Calculated properties

As measured, MoP (P-6m2) has a volume of 14.35 Å³/atom (diffraction).
Task: estimate the BLYP result for MoP in P-6m2.
Answer: volume 15.3 Å³/atom

Q: What does LDA give for Li$_{2}$AuF$_{5}$ in Cmcm, No. 63 (remark: doubtful: it relaxed to a cell whose proportions differ from the given one's by over 8%)?
A: The computed band gap is 0.87 eV.

Q: What does r²SCAN give for Sc$_{2}$InAl$_{2}$N$_{5}$ in Immm, No. 71 (-3% strain applied along the [100] axis)?
A: The longest distance from Sc to its first shell of neighbours is 2.266 Å and the mean transverse strain is 0.644 %.

Task: estimate the r²SCAN result for AgCu$_{2}$Sn in Pm, No. 6 (+1.2% strain applied along the [001] axis).
Answer: density of states within about 0.2 eV of the Fermi level 0.230 states/eV per atom and uniaxial stress, positive in tension 0.616 GPa

Q: What does PBE+D3(BJ) give for Zr$_{3}$SSe$_{4}$Te in P3m1, No. 156?
A: The density of states within about 0.2 eV of the Fermi level is 0.166 states/eV per atom.

Task: estimate the MACE-MPA-0 (machine-learned potential) result for Mn2YNbO6 in Cc (remark: without LO-TO splitting).
Answer: top optical phonon 662 cm-1

In experiments on unstrained BaTiO3 (Pm-3m), the volume is 13.14 Å³/atom (298 K, diffraction).
Task: estimate the rigid-ion Morse (force field) result for cubic perovskite barium titanate (+1.6% isotropic strain within the (110) plane).
Answer: volume 13.1 Å³/atom

Q: What does TPSS give for TaNbAl$_{6}$ in P4/mmm, No. 123 (+1% isotropic strain within the (001) plane)?
A: The density of states within about 0.2 eV of the Fermi level is 0.133 states/eV per atom.

Task: estimate the LDA result for BiSb3Te6 in R3m.
Answer: energy of formation -0.14 eV/atom

Task: estimate the PBE result for Ni$_{3}$Sb in R-3m, No. 166.
Answer: density 8.393 g/cm³, mean distance to the nearest neighbour 2.487 Å, lattice constant a 3.080 Å, lattice constant c 21.51 Å and mean distance from the Sb site to its 12 nearest neighbours 2.843 Å

Task: estimate the PBEsol result for CuGe$_{2}$N$_{3}$ in Cmc2$_{1}$, No. 36 (-1.6% isotropic strain within the (001) plane).
Answer: computed band gap 0.00 eV

Q: What does PBE give for Ba$_{2}$TiSnO$_{6}$ in Fm-3m, No. 225 (at 8 GPa)?
A: The computed band gap is 3.23 eV.

Task: estimate the PW91 result for Heusler MnRh$_{2}$Sn in Fm-3m, No. 225.
Answer: energy of formation -0.39 eV/atom

Task: estimate the PBEsol result for Y2Al2GeSi in Amm2 (at 8 GPa).
Answer: volume 18.1 Å³/atom

When Fe3Al (Fm-3m) is measured, the bulk modulus is 144 GPa (single crystal, single-crystal elastic constants).
Q: What does LDA give for triiron aluminide in Fm-3m, No. 225?
A: The bulk modulus is 204 GPa.

As measured, LiBiO3 (Pccn) has an optical gap of 1.8 eV (diffuse reflectance).
Q: What does PW91 give for lithium bismuthate in R-3, No. 148?
A: The computed band gap is 1.25 eV.

Task: estimate the MACE-MPA-0 (machine-learned potential) result for Pd4GeSi in P-6 (-0.75% biaxial strain in the (0001) plane).
Answer: volume 14.9 Å³/atom

Task: estimate the LDA result for MgZnSSe in P3m1, No. 156.
Answer: hole mass (harmonic mean over directions) 0.385 m_e

Q: What does AM05 give for InVC$_{2}$ in R3m, No. 160?
A: The computed band gap is 0.62 eV.

Task: estimate the LDA result for Mn$_{4}$Al$_{11}$ in P-1, No. 2 (+3.6% biaxial strain in (100), no Poisson relaxation) (remark: doubtful).
Answer: largest spin moment on one atom 2.301 μB

Task: estimate the PBE+D3(BJ) result for Hg$_{6}$Si$_{2}$O$_{7}$ in C2/m, No. 12 (+1.6% strain applied along the [100] axis).
Answer: hole mass (harmonic mean over directions) 0.758 m_e, energy relative to the unstrained cell 1.944 meV/atom and uniaxial stress, positive in tension 2.328 GPa

Task: estimate the r²SCAN result for Pb2HfTiO6 in I4mm (remark: without LO-TO splitting).
Answer: top optical phonon 816 cm-1

Task: estimate the EAM (force field) result for AlAgCu2 in P-3m1 (remark: without LO-TO splitting).
Answer: top optical phonon 265 cm-1

When ZrSiO4 (I41/amd) is measured, the volume is 10.93 Å³/atom (diffraction).
Q: What does SevenNet-l3i5 (machine-learned potential) give for zirconium silicate in F-43m, No. 216?
A: The volume is 24.1 Å³/atom.